Simulation summary

With r2SCAN meta-GGA, we obtain for triclinic NaCoS2 in P-1, #2 a cell volume per atom of 20 Å3/atom.
With r2SCAN+rVV10, we obtain for triclinic PdPt2Cl6 in P-1, #2 an E_f of -0.6 eV per atom.
Calculations on tetragonal NH4SnI5 in P-42m, #111 with DD-r2SCANH with spin-orbit coupling yield a computed Eg of 2.4 eV.
Calculations on tetragonal CsAgCl2 in P4/mbm, #127 with r2SCAN meta-GGA yield a cell volume per atom of 34 Å3/atom. When CsAgCl2 (Cmcm) is measured, the volume is 29.84 Å³/atom (diffraction).
Calculations on CaPt2Cd in I4/mmm with r2SCAN meta-GGA yield an E_f of -0.6 eV per atom.
Calculations on tetragonal RbLiMnTe2 in I-4m2, #119 with r2SCAN linear response, mean field yield a mean-field T_N from linear-response exchange constants of 294 K.
Calculations on monoclinic Na3LiGe2O6 in C2/m, #12 with r2SCAN meta-GGA yield a magnetic moment per atom of 0.0 μB per atom.
Calculations on α-SnSe in Pnma with GGA-PBE yield an E_f of -0.4 eV per atom. Measurements on SnSe (Pnma) find a formation enthalpy of -89.96 kJ/mol.